formula, symmetry, case, theory, result, measured
Ni3In, P63/mmc, -, PBEsol, lattice constant a 5.266 Å; lattice constant c 4.164 Å, "a = 5.332, c = 4.234 Å"
Sc2Cu4Ga3Al, "P-4m2, #115", "Zn_Cu (site 1 of 3), substituted fraction x = 1/16", r2SCAN, lattice constant a 3.910 Å; lattice constant c 10.30 Å; mean distance from the doped site to its 4 nearest neighbours 2.470 Å; change in volume per atom 0.450 %, -
Y2ZrPd9, P4/mmm, -, r2SCAN, lattice constant a 4.054 Å; lattice constant c 12.23 Å, -
Ga5Al3As6Sb2, Pm, "Te substituting for Sb (next to 1 Al and 3 Ga), 1 in 4", r2SCAN, lattice constant a 8.228 Å; lattice constant b 4.121 Å; lattice constant c 12.26 Å; mean distance from the doped site to its 4 nearest neighbours 2.715 Å; change in volume per atom 1.002 %, -
SiS2, Pna21, -, HSE06, lattice constant a 5.895 Å; lattice constant b 7.877 Å; lattice constant c 5.799 Å; density 2.275 g/cm³; mean distance to the nearest neighbour 2.127 Å; shortest distance between two atoms 2.126 Å, "SiS2 (orthorhombic, Ibam): density 2.02 g/cm³"
GaAl6P7, R3, -, r2SCAN, lattice constant a 10.23 Å; lattice constant c 9.473 Å, -
SrRhGe3, "I4mm, #107", -, r2SCAN, lattice constant a 4.459 Å; lattice constant c 10.13 Å, -
YSc2In3Te6, "C2/m, #12", "I_Te (site 1 of 2), substituted fraction x = 1/18", r2SCAN, lattice constant a 7.455 Å; lattice constant b 12.84 Å; lattice constant c 8.417 Å; mean distance from the doped site to its 6 nearest neighbours 3.346 Å; change in volume per atom 0.865 %, -
2H-SnS2, "P-3m1, #164", "Ag_Sn, substituted fraction x = 1/9", r2SCAN+rVV10, lattice constant a 3.653 Å; lattice constant c 5.899 Å; mean distance from the doped site to its 6 nearest neighbours 2.525 Å; change in volume per atom -1.530 %, -
Be12Nb, "I4/mmm, #139", -, r2SCAN, lattice constant a 7.332 Å; lattice constant c 4.186 Å, "a = 7.376, c = 4.258 Å (ThMn12 type)"
Sc4ZrO, "P-1, #2", -, r2SCAN, lattice constant a 5.685 Å; lattice constant b 6.064 Å; lattice constant c 7.699 Å, -
Hf2Si, "I4/mcm, #140", -, r2SCAN, lattice constant a 6.559 Å; lattice constant c 5.169 Å; density 11.50 g/cm³; mean distance to the nearest neighbour 2.723 Å; shortest distance between two atoms 2.584 Å, "a = 6.48, c = 5.21 Å (tetragonal), density 11.7 g/cm³ (tetragonal, calculated from lattice constants)"
Ca2Ru2O7, I41/amd, "Zn substituting for Ru, 1 in 8", r2SCAN, lattice constant a 7.194 Å; lattice constant c 10.16 Å; mean distance from the doped site to its 6 nearest neighbours 2.019 Å; change in volume per atom 0.221 %, -
SrLaY2Co, "P2/m, #10", "Zr_La, substituted fraction x = 1/6", r2SCAN, lattice constant a 5.240 Å; lattice constant b 5.540 Å; lattice constant c 5.544 Å; mean distance from the doped site to its 2 nearest neighbours 2.529 Å; change in volume per atom -2.278 %, -
Nb2V2C3, "R3m, #160", "N_C (site 1 of 3), substituted fraction x = 1/12", r2SCAN, lattice constant a 3.049 Å; lattice constant c 29.00 Å; mean distance from the doped site to its 6 nearest neighbours 2.113 Å; change in volume per atom -0.367 %, -
Y3Ag8, "C2/m, #12", -, r2SCAN, lattice constant a 9.584 Å; lattice constant b 4.238 Å; lattice constant c 11.47 Å; density 8.360 g/cm³; mean distance to the nearest neighbour 2.970 Å; β of the conventional cell 105.5 °, -
Co2AgCu4, "R3m, #160", "Fe_Co (site 1 of 2), 25% Fe substitution", r2SCAN, lattice constant a 2.584 Å; lattice constant c 44.92 Å; mean distance from the doped site to its 12 nearest neighbours 2.577 Å; change in volume per atom 0.645 %, -
BaTiNiP2, "I-4m2, #119", -, r2SCAN, lattice constant a 3.934 Å; lattice constant c 13.05 Å, -
LiH3N3C3O3Cl, "R3m, #160", "S_Cl, substituted fraction x = 1/4", HSE06, lattice constant a 7.726 Å; lattice constant c 10.20 Å; mean distance from the doped site to its 3 nearest neighbours 2.097 Å; change in volume per atom 1.895 %, -
Ra2PdO3, "Immm, #71", -, r2SCAN, lattice constant a 4.001 Å; lattice constant b 4.155 Å; lattice constant c 13.62 Å, -
CaCu2O3, Pmmn, -, r2SCAN, lattice constant a 4.056 Å; lattice constant b 10.27 Å; lattice constant c 3.516 Å; density 4.878 g/cm³; mean distance to the nearest neighbour 1.937 Å; mean distance from Ca to its 6 nearest neighbours 2.386 Å, "a = 9.949 Å (orthorhombic buckled two-leg ladder, 10 K, Pmmn setting, neutron powder diffraction, on the paper's own axes)"
Sr2AuAg3Al4, C222, "Sn substituting for Al (site 2 of 3), 1 in 12", r2SCAN, lattice constant a 6.353 Å; lattice constant b 6.338 Å; lattice constant c 10.98 Å; mean distance from the doped site to its 4 nearest neighbours 2.803 Å; change in volume per atom 1.304 %, -
Ti4AuGaC2, "P-6m2, #187", -, r2SCAN, lattice constant a 3.064 Å; lattice constant c 13.50 Å, -
Y3Sc3In2N8, P2/m, "S substituting for N (next to 1 In, 2 Sc and 3 Y), 1 in 16", r2SCAN, lattice constant a 5.797 Å; lattice constant b 3.358 Å; lattice constant c 11.08 Å; mean distance from the doped site to its 6 nearest neighbours 2.556 Å; change in volume per atom 2.978 %, -
Ag2IrF6, "P-31m, #162", -, r2SCAN, lattice constant a 5.572 Å; lattice constant c 4.919 Å, -
NiAu5, -, "(100) film, about 13 Å thick ({100} on the underlying tetragonal axes)", PBEsol, lattice constant a 2.912 Å; lattice constant b 7.535 Å; mean distance to the nearest neighbour 2.679 Å; height between the outermost atoms 11.45 Å, -
BaC2, "C2/c, #15", "Y_Ba, substituted fraction x = 1/8", r2SCAN, lattice constant a 7.486 Å; lattice constant b 4.760 Å; lattice constant c 7.796 Å; mean distance from the doped site to its 8 nearest neighbours 2.743 Å; change in volume per atom -5.979 %, -
RbK2SbBr6, "R3, #146", -, HSE06, lattice constant a 8.166 Å; lattice constant c 21.25 Å, -
PtN2, "Pa-3, #205", "Sc_Pt, substituted fraction x = 1/8", r2SCAN, lattice constant a 4.874 Å; mean distance from the doped site to its 6 nearest neighbours 2.181 Å; change in volume per atom 2.839 %, -
Na5GaGe2, "P2_1/m, #11", "Pb_Ga, substituted fraction x = 1/4", r2SCAN, lattice constant a 5.681 Å; lattice constant b 9.263 Å; lattice constant c 8.197 Å; mean distance from the doped site to its 2 nearest neighbours 2.642 Å; change in volume per atom 1.680 %, -
D019 WCo3, P63/mmc, "In substituting for W, 1 in 6", PBEsol, lattice constant a 5.063 Å; lattice constant c 4.069 Å; mean distance from the doped site to its 12 nearest neighbours 2.581 Å; change in volume per atom 1.266 %, -
MgCd3Se2Te2, Cmm2, "Cl substituting for Te, 1 in 8", r2SCAN, lattice constant a 8.871 Å; lattice constant b 8.934 Å; lattice constant c 6.339 Å; mean distance from the doped site to its 4 nearest neighbours 2.822 Å; change in volume per atom 0.012 %, -